formula  space group  system  method  remark  result  experiment
scandium tantalum chloride (ScTaCl₈)  No. 3  biaxially strained by +2% in the (001) plane  PBE+D3(BJ)  without LO-TO splitting  highest optical phonon frequency at Γ 404 cm⁻¹  -
rock-salt RbI  Fm-3m  at 3 GPa  DFT (r2SCAN)  -  atomic volume 42.6 Å3/atom  RbI (Fm-3m) at ambient pressure: volume = 49.47 Å³/atom (diffraction)
Gd3Pt4Ge6  P21/m  -  PBE+U  -  atomic volume 19.7 Å3/atom  -
B2 MnPd  No. 221  -  DFT (PBEsol)  -  atomic volume 14.2 Å3/atom  volume = 15.63 Å³/atom (diffraction)
Co3Ru2PtSi3  Amm2  -  PET-OMat-S (machine-learned potential)  -  atomic volume 13.2 Å3/atom  -
HfZrTi2N4  Cmmm  +1.5% biaxial strain in the (001) plane  PET-OMAD-S (machine-learned potential)  -  atomic volume 10.8 Å3/atom  -
InS  -  sheet, on the lattice of InSe  HSEsol  -  ionization energy 6.74 eV  -
Cu2ZrN2  P-3m1  -  DFT (PBE)  doubtful: it includes the strain energy of another functional's geometry  ΔHf -0.37 eV per atom  -
strontium silver thallium oxide (Sr₂AgTlO₄)  No. 123  -  DFT (PBEsol)  -  DOS within ~0.2 eV of EF 0.043 states/eV per atom  -
YAlIn2N4  Pmm2  -  DFT (r2SCAN)  -  atomic volume 12.2 Å3/atom  -
lutetium gallium oxide (LuGaO₃)  No. 194  biaxially strained by -0.5% in the (0001) plane  DFT (PBEsol)  -  unit-cell edge length a 3.401 Å; length of lattice vector c 11.63 Å; crystallographic density Dx 8.345 g/cc; mean nearest-neighbor separation 1.981 Å; minimum distance from O to its nearest neighbors 1.913 Å; longest O bond length in the first coordination shell 1.963 Å  unstrained LuGaO3 (phase not stated): density = 8.8 g/cm³
CuITe₂  -  2D sheet  hybrid DFT (HSE06)  -  calculated direct band gap 2.064 eV  -
LiNbO3-type LiO₃Ta  -  biaxially strained by -0.5% in the (0001) plane  PET-MAD-S 1.6 (machine-learned potential)  -  strain energy per atom 0.385 meV/atom; mean in-plane stress (negative in compression) -1.175 GPa  -
As₃In₆P₂Sb  No. 156  biaxially strained by +3% in the (0001) plane  DFT (r2SCAN)  -  (0001) out-of-plane strain -3.042 %  -
vanadium oxide (VO₂)  No. 136  at the lattice parameters of SnO₂  MACE-MPA-0 (machine-learned potential)  without LO-TO splitting  highest optical phonon frequency at Γ 486 cm⁻¹  unstrained VO2 (low-temperature phase, P21/c): highest zone-centre phonon = 710 cm⁻¹ (infrared-active, E perpendicular to a_m, infrared spectroscopy)
TiNbN2  P-6m2  -  WC  -  DOS within ~0.2 eV of EF 0.634 states/eV per atom; average vF 2.430 10⁵ m/s; maximum atom-resolved spin moment 0.001 μ_B  -
cadmium zinc indium oxide (CdZnIn₄O₈)  No. 216  +1.5% uniaxial deformation along [001]  DFT (PBEsol)  doubtful  harmonic average of the effective mass of holes over crystal directions 2.574 m_0  -
intermetallic TaNb₂W₄Al  No. 123  biaxially strained by +1.2% in the (110) plane  DFT (r2SCAN)  -  (110) out-of-plane strain -1.274 %  -
copper nickel lead sulfide (Cu₂NiPbS₄)  No. 82  -  SevenNet-0 (machine-learned potential)  -  ΔHf -0.25 eV per atom  -
In2B2N3P  Cm  -  DFT (PBE)  -  crystallographic density Dx 5.406 g/cc; mean nearest-neighbor separation 1.748 Å; unit-cell edge length a 12.06 Å; b 3.305 Å; length of lattice vector c 5.534 Å; interaxial angle β in the conventional cell 115.5 °  -
Hf2ZrTiO8  P-42m  -1.5% biaxial strain in the (001) plane  DFT (PBE)  -  atomic volume 10.8 Å3/atom  -
Ni3Al2  P4/mmm  +1.5% biaxial strain in the (001) plane  DFT (PBE)  -  DOS within ~0.2 eV of EF 0.702 states/eV per atom; spin polarisation near the Fermi level -11.16 %  -
V2GaO4  Fd-3m  +2% biaxial strain in the (110) plane, other dimensions held  PET-MAD-S 1.6 (machine-learned potential)  -  strain energy per atom 11.78 meV/atom; mean in-plane stress (negative in compression) 9.065 GPa  -
GeLaNO₂  No. 51  -  DFT (r2SCAN)  -  atomic volume 11.5 Å3/atom  -
intermetallic RuCuAl₄  No. 129  biaxially strained by -1% in the (001) plane  PW91  -  DOS within ~0.4 eV of EF 0.428 states/eV per atom; strain energy per atom 1.767 meV/atom; mean in-plane stress (negative in compression) -1.420 GPa  -
GeN₄Si₂  No. 160  -1.5% uniaxial deformation along [0001]  GFN1-xTB (tight binding)  -  strain energy per atom 2.718 meV/atom; tension-positive uniaxial stress -6.175 GPa  -
molybdenum zirconium nitride (MoZrN₂)  No. 123  at the lattice parameters of HfZrN₂  PET-OMat-S (machine-learned potential)  -  GH 83.21 GPa; Hill Young's modulus EH 217.3 GPa; C11 300.1 GPa; C12 165.0 GPa; C13 94.31 GPa; C33 372.9 GPa  -
beta-Sn  No. 141  (110) in-plane biaxial strain of +1%, no out-of-plane cell relaxation  GFN1-xTB (tight binding)  -  strain energy per atom 3.325 meV/atom; mean in-plane stress (negative in compression) 2.360 GPa  -
ordered MgBr₁.₅Cl₀.₅  -  2D sheet  rev-vdW-DF2  -  harmonic average of the effective mass of holes over crystal directions 0.764 m_0  -
zinc manganese oxide (ZnMn₃O₇)  No. 148  biaxially strained by +2% in the (0001) plane  MACE-MPA-0 (machine-learned potential)  -  strain energy per atom 9.154 meV/atom; mean in-plane stress (negative in compression) 6.243 GPa  -
AsSSbTe₂  -  2D sheet, ε_biax = +0.8% in plane  r2SCAN+D3(BJ)  doubtful  EA 4.95 eV  -
Pt₃SSe₄Te  No. 8  3 GPa  DFT (r2SCAN)  -  DOS within ~0.2 eV of EF 0.180 states/eV per atom  -